DFT results

Within DFT-PBEsol, Sr2TiRuO6 (P4/mmm) (+2.4% biaxial strain in the (100) plane) (remark: doubtful) is found to have a volume per atom of 12.2 Å³ per atom.

SiGe (#8) was studied in Tersoff (force field), where its volume per atom equals 21.3 Å³ per atom.

rocksalt magnesium selenide was studied in DFT-PBE, where its K_0 equals 61 GPa. Measurements on it find a bulk modulus of 62.8 GPa (powder, energy-dispersive X-ray diffraction under pressure).

Within DFT-PBEsol, rutile NiF2 (P42/mnm) (-1.6% biaxial strain in the (001) plane) is found to have a perpendicular strain ε_⊥ along the (001) normal of 1.503 %.

Cr3NiPb4 (#164) was studied in SevenNet-l3i5 (machine-learned potential), where its elastic constant C44 equals 38.50 GPa, its Poisson's ratio (Hill) equals 0.366, its longitudinal acoustic velocity (polycrystalline average) equals 2.904 km s⁻¹, its transverse sound velocity v_t of the polycrystalline aggregate equals 1.334 km s⁻¹ and its Debye temperature from elastic wave velocities equals 157.2 K.

rutile GeO2 (P42/mnm) (at 9 GPa) was studied in DFT-PBEsol, where its average electron effective mass equals 0.26 m_e.

CoZrH3 (#63) (spin-paired calculation) was studied in LDA (VWN) (remark: doubtful: it includes the strain energy of another functional's geometry), where its total energy with respect to the ferromagnetically initialised solution equals -1.03 meV per Co atom.

aluminum sulfide (Al2S3) (#167) (biaxial ε_∥ = +1.5%, (0001) plane) was studied in PET-MAD-S 1.6 (machine-learned potential), where its lowest zone-centre optic mode frequency (negative when imaginary) equals 166.0 cm^-1.

Within DFT-r2SCAN, MnNi2Zn (#47) is found to have a net magnetic moment μ of 1.18 Bohr magnetons per atom.

Within DFT-PBEsol, Cd3SnS2Te2 (#123) is found to have a volume per atom of 24.6 Å³ per atom.

SrPbTi2O6 (Pmm2) was studied in DFT-r2SCAN, where its volume per atom equals 12.4 Å³ per atom.

Within mBJ, ZrGeSi2O8 (#6) is found to have a calculated minimum direct band gap of 2.729 eV.

Within DFT-r2SCAN, diniobium carbide (Nb2C) (#164) (+1.5% strain applied along the [11-20] axis) is found to have a D(E) averaged from about 0.2 eV below to about 0.2 eV above E_F of 0.372 states/eV per atom.

AlB7P8 (Imm2) (at 0.5 GPa) was studied in optB88-vdW, where its D(E) averaged from about 0.4 eV below to about 0.4 eV above E_F equals 0.045 states/eV per atom.

Within DFT-r2SCAN, TiNbRu2 (Fm-3m) is found to have a volume per atom of 15.1 Å³ per atom.

Within DFT-PBEsol, Ge7Si5 (#156) (+3% (10-10) biaxial strain, out-of-plane dimension fixed) is found to have a strain energy of 21.84 meV atom⁻¹ and a mean in-plane normal stress in the tension-positive convention of 5.123 GPa.

Within HSE06@PBE, YGa3O6 (R3) (-3% biaxial strain in the (0001) plane, other dimensions held) is found to have a calculated minimum direct band gap of 5.018 eV.

Within DFT (LDA), HfMoNbSe6 (#156) (remark: doubtful: it includes the strain energy of another functional's geometry) is found to have a formation energy per atom of -0.83 eV atom⁻¹.

CaPd2ZrSn2 (#160) was studied in SevenNet-l3i5 (machine-learned potential), where its Voigt–Reuss–Hill shear modulus equals 22.84 GPa, its Young's modulus E in the Hill approximation equals 62.42 GPa, its elastic constant C11 equals 115.8 GPa, its elastic constant C12 equals 69.99 GPa, its elastic constant C13 equals 58.66 GPa and its elastic constant C33 equals 99.70 GPa.

Within DFT-PBE, anatase vanadium dioxide (lattice fixed to that of NbO2) is found to have a maximum local spin moment of 1.113 μB.

Within DFT-PBEsol, TiSiC2 (#186) (remark: doubtful) is found to have a direction-averaged optical dielectric constant of 15.13.

Ta2CSi (#166) was studied in DFT-PBE, where its formation energy per atom equals -0.39 eV atom⁻¹.

Hf3ZrN4 (#44) (-2% strain applied along the [010] axis) was studied in DFT-r2SCAN, where its volume per atom equals 11.5 Å³ per atom.

Within DFT-r2SCAN, Al2RuFeO6 (C2/m) is found to have a volume per atom of 12.1 Å³ per atom.